Simulation summary

When FeS2 (Pa-3) is measured, the thermal conductivity is 37.9 W/(m K) (pyrite, 273 K).
Task: estimate the PET-OMat-S (machine-learned potential) result for pyrite iron disulphide.
Answer: lattice thermal conductivity (κ<sub>xx</sub> + κ<sub>yy</sub> + κ<sub>zz</sub>)/3 at 300 K 44.74 W m-1 K-1 and κ<sub>l</sub>,avg (300 K, no isotope scattering) 47.95 W m-1 K-1

Task: estimate the optB88-vdW result for K2MgCl4 [I4/mmm].
Answer: volume 26.8 A^3/atom

Task: estimate the PBEsol+SOC result for hcp cadmium metal [P6<sub>3</sub>/mmc].
Answer: average DOS within approximately ±0.2 eV of the Fermi level 0.228 states/eV per atom and mean Fermi speed 13.27 10⁵ m/s

Q: What does PET-OMat-S (machine-learned potential) give for SrBi2O6 [P-31m] (remark: without LO-TO splitting)?
A: The top zone-centre optical mode is 546 cm-1.

Q: What does GGA-PBEsol give for Al<sub>5</sub>Mo<sub>3</sub> [P4/mmm]?
A: The average DOS within approximately ±0.2 eV of the Fermi level is 0.687 states/eV per atom.

Q: What does PET-OMAD-S (machine-learned potential) give for Ga<sub>2</sub>InAs<sub>3</sub> [I-4m2]?
A: The bulk elastic modulus is 60 GPa.

Experimentally, CdTe (F-43m) has a longitudinal speed of sound of 3.4 km/s (zincblende, 300 K), a transverse speed of sound of 1.7 km/s (zincblende, 300 K) and a Debye temperature of 160 K (cubic).
Q: What does LDA give for cubic cadmium telluride?
A: The aggregate compressional wave velocity V<sub>P</sub> is 3.319 km/s, the shear sound speed (polycrystalline) is 1.580 km/s and the Θ<sub>D</sub> (elastic) is 164.8 K.

Task: estimate the GGA-PBEsol result for AgFe<sub>3</sub> [Pm-3m].
Answer: Poisson's ratio from the Hill-averaged bulk and shear moduli 0.345, aggregate compressional wave velocity V<sub>P</sub> 5.371 km/s, shear sound speed (polycrystalline) 2.610 km/s and Θ<sub>D</sub> (elastic) 375.4 K

Q: What does GGA-PBEsol give for ordered Ga<sub>0.5</sub>Al<sub>0.5</sub>Sb [P-4m2] (remark: without LO-TO splitting)?
A: The top zone-centre optical mode is 325 cm-1.

Task: estimate the HSE result for shandite Pb<sub>2</sub>Ni<sub>3</sub>S<sub>2</sub>.
Answer: computed VBM–CBM gap 0.00 eV

Measurements on AlAs (F-43m) find a volume of 22.67 Å³/atom (diffraction).
Task: estimate the LAK result for zinc-blende AlAs [F-43m].
Answer: volume 23.5 A^3/atom

Q: What does GGA-PBE give for AlBP<sub>2</sub> [P-4m2] (remark: doubtful)?
A: The electron effective mass is 0.43 m_0.